Computed values

| formula | space group | system | measured | theory | result |
|---|---|---|---|---|---|
| inverse spinel Zn$_{2}$SnO$_{4}$ | P4$_{1}$22 | temperature: 600, carriers: holes, doping: 19 | - | r2SCAN's bands with HSE06's correction to the gap (with spin-orbit coupling) | calculated E$_{gap}$ with SO coupling 3.30 eV |
| rhombohedral ordered AlTe$_{0.5}$Se$_{0.5}$ | R3m | gap: G0W0, wavelength: 589, thickness: 500 | - | G₀W₀@r2SCAN (with r2SCAN's spin-orbit coupling added) | calculated E$_{gap}$ with SO coupling 2.11 eV; calculated lowest direct gap minus fundamental gap (SOC included) 0.41 eV |
| Sr3CaTi4O12 | C2 | - | - | HSE06 | calculated E$_{gap}$ with SO coupling 3.60 eV |
| orthorhombic ZnAlON | Pmc2$_{1}$ | temperature: 300, carriers: holes, doping: 19 | - | r2SCAN's bands with HSE06's correction to the gap (with spin-orbit coupling) | calculated E$_{gap}$ with SO coupling 2.50 eV |
| tetragonal Ga$_{2}$GeTe | I$\bar{4}$2d | temperature: 900, carriers: electrons, doping: 19 | - | r2SCAN's bands with HSE06's correction to the gap (with spin-orbit coupling) | calculated E$_{gap}$ with SO coupling 0.86 eV |
| orthorhombic NbI$_{2}$Br$_{2}$ | Immm | temperature: 900, carriers: holes, doping: 19 | - | r2SCAN's bands with HSE06+D3's correction to the gap (with spin-orbit coupling) | calculated E$_{gap}$ with SO coupling 1.60 eV |
| orthorhombic Ba$_{2}$Sc$_{2}$O$_{5}$ | Pbam | temperature: 300, carriers: electrons, doping: 19 | - | r2SCAN's bands with HSE06's correction to the gap (with spin-orbit coupling) | calculated E$_{gap}$ with SO coupling 4.17 eV |
| sulvanite Cu$_{3}$NbTe$_{4}$ | - | temperature: 600, carriers: electrons, doping: 19 | - | r2SCAN's bands with HSE06's correction to the gap (with spin-orbit coupling) | calculated E$_{gap}$ with SO coupling 1.49 eV |
| sulvanite-type Cu$_{3}$VTe$_{4}$ | - | temperature: 900, carriers: electrons, doping: 19 | - | r2SCAN's bands with HSE06's correction to the gap (with spin-orbit coupling) | calculated E$_{gap}$ with SO coupling 1.01 eV |
| tetragonal AgMg$_{2}$GaS$_{4}$ | I$\bar{4}$2m | temperature: 600, carriers: holes, doping: 19 | - | r2SCAN's bands with HSE06's correction to the gap (with spin-orbit coupling) | calculated E$_{gap}$ with SO coupling 3.25 eV |
| Na2UTeO7 | Ama2 | temperature: 900, carriers: electrons, doping: 19 | - | r2SCAN's bands with HSE06's correction to the gap (with spin-orbit coupling) | calculated E$_{gap}$ with SO coupling 3.66 eV |
| Rb5AgI4 | I4/mmm | - | - | derived from HSE06 and from r2SCAN's bands fitted to HSE06's (with spin-orbit coupling) | calculated E$_{gap}$ with SO coupling 2.19 eV |
| Li2Ba6Ti16O39 | C2/m | - | - | r2SCANh | calculated E$_{gap}$ with SO coupling 3.77 eV; density ρ 4.67 g/cc; formation energy with respect to competing phases 7 meV atom⁻¹ |
| ScRhTe | F-43m | temperature: 600, carriers: electrons, doping: 19 | - | r2SCAN's bands with HSE06's correction to the gap (with spin-orbit coupling) | calculated E$_{gap}$ with SO coupling 0.93 eV |
| tetragonal BaSr$_{3}$Ti$_{4}$O$_{12}$ | P4/mmm | - | Ba0.25Sr0.75TiO3 (alloy, Pm-3m): band gap 3.4 eV (film, UV-vis spectrophotometry) | HSE06 | calculated E$_{gap}$ with SO coupling 3.29 eV |
| chalcostibite CuSbS2 | Pnma | temperature: 600, carriers: electrons, doping: 19 | CuSbS2 (Pnma): optical gap 1.5 eV (surface oxidised to antimony oxide, optical measurements) | r2SCAN's bands with HSE06's correction to the gap (with spin-orbit coupling) | calculated E$_{gap}$ with SO coupling 1.61 eV |
| Sc3InS6 | I41/amd | - | - | HSE06 | calculated E$_{gap}$ with SO coupling 1.84 eV; density ρ 3.19 g/cc; formation energy with respect to competing phases 6 meV atom⁻¹ |